{"compound": "hexaiodobenzene (C6I6)", "system": "biaxially strained by -1.5% in the (001) plane", "method": "HSE06+D3", "mean electron mass [m_e]": 0.61}
{"compound": "inverse Heusler CoFe2Ge", "system": "+1% strain applied along the [001] axis", "method": "DFT-r2SCAN", "net moment [μB/atom]": 1.46, "observed": "unstrained CoFe2Ge (F-43m): saturation moment per atom = 1.25 μB (polycrystal, 5 K, SQUID magnetometry at 5 T)"}
{"compound": "tetrabasic lead sulfate (O8Pb5S)", "system": "biaxially strained by +2% in the (001) plane", "method": "PET-OMAD-S (machine-learned potential)", "energy relative to the unstrained cell [meV/atom]": 2.053, "mean in-plane stress, positive in tension [GPa]": 0.829}
{"compound": "Cr2Ir", "space_group": "C2/m, No. 12", "method": "PET-OMat-S (machine-learned potential)", "volume [Å³/atom]": 12.6}